DFT results

compound	space group	case	experimental value	method	remark	atomic volume [A^3/atom]
lead metasilicate (PbSiO₃)	No. 221	under biaxial strain of -0.8% in the (111) plane	unstrained PbSiO3 (P2/c): volume 14.93 Å³/atom (diffraction)	PET-OMat-S (machine-learned potential)	-	10.4
Pt₂TlS₃	No. 164	-	-	AM05	-	21.7
scandium aluminate (ScAlO₃)	No. 12	[010] axis strained uniaxially by -3%	unstrained ScAlO3 (Pnma): volume 9.30 Å³/atom (283 K, diffraction)	MACE-MPA-0 (machine-learned potential)	-	10.4
half-Heusler NbCoSb	-	-	-	LDA	-	17.0
rock-salt gallium nitride	No. 225	-	GaN (P63mc): volume 11.52 Å³/atom (diffraction)	GFN1-xTB (tight binding)	-	11.0
BST50 (BaSrTi₂O₆)	No. 38	-	-	GGA-PBE	-	13.0
Na₃In	No. 225	-	-	PET-OMat-S (machine-learned potential)	-	30.2
potassium hexachlorotantalate(IV) (K₂TaCl₆)	No. 225	[110] axis strained uniaxially by +2%	unstrained K2TaCl6 (Fm-3m): volume 27.72 Å³/atom (293 K, diffraction)	PET-MAD-S 1.6 (machine-learned potential)	-	27.2
ordered Si₀.₁₂₅Ge₀.₈₇₅	No. 215	-	-	r²SCAN	-	22.5
Y₂HfTiO₇	No. 8	under biaxial strain of -0.5% in the (100) plane	-	GGA-PBEsol	-	15.2
NbMoSe₄	No. 187	under biaxial strain of +0.75% in the (0001) plane	-	GFN1-xTB (tight binding)	doubtful: it relaxed to a cell whose proportions differ from the given one's by over 8%	19.0
TiMo3Al2C2	P3m1	+1% uniaxial strain along [0001]	-	GGA-PBEsol	-	13.1
smithsonite (ZnCO3)	R-3c	-	volume 9.39 Å³/atom (diffraction)	PET-MAD-S 1.6+D3(BJ) (machine-learned potential)	-	9.3
WRu	No. 123	-	-	MACE-MPA-0 (machine-learned potential)	-	15.0
MoGeSi	No. 8	-	-	GGA-PBE	-	14.6
Co₄InBi	No. 187	3 GPa	-	GGA-PBEsol	-	13.7
La₂CuVS₆	No. 225	-	-	GGA-PBEsol	-	19.3
MoAg	No. 51	-	-	PET-OMAD-S (machine-learned potential)	-	15.8
hexagonal barium vanadium sulfide	No. 194	-	volume 21.97 Å³/atom (diffraction)	GGA-PBE	-	22.4
ordered In₀.₅Ga₀.₅Te	No. 166	-	-	SCAN	-	27.1
antiperovskite Mn₃AlN	No. 221	-	-	GGA-PBEsol	-	10.4
Ti₂CuAl	No. 47	-	-	EAM (force field)	doubtful: it relaxed to a cell whose proportions differ from the given one's by over 8%	16.1
CoPdSi₂	No. 11	-	-	GGA-PBE	-	13.3
bismuth tantalate (BiTaO₄)	No. 65	-	BiTaO4 (Pnna): volume 13.72 Å³/atom (diffraction)	MACE-MPA-0+D3(BJ) (machine-learned potential)	-	14.3